Crystal; Space group; System; Functional; Remark; Result; measured
L12 uranium trialuminide; -; Sn-on-Al substitution (SnAl), 1 in 24; LDA; not the ground state; substitution energy -0.2 eV; -
Ruddlesden-Popper distrontium titanate; No. 139; Mg-on-Sr substitution (MgSr), 1 in 10; PBEsol; -; "computed widest gap near the Fermi level 2.085 eV; computed gap between filled and empty levels 2.085 eV"; undoped Sr2TiO4 (I4/mmm): band gap 3.52 eV (powder, 295 K, diffuse reflectance)
Sr3VSi2O8; No. 164; -; r2SCAN; -; largest spin moment on one atom 2.354 μB; -
Ag5Cu3; No. 107; (100) slab, 3.9 Å film; WC; -; work function 4.5 eV; -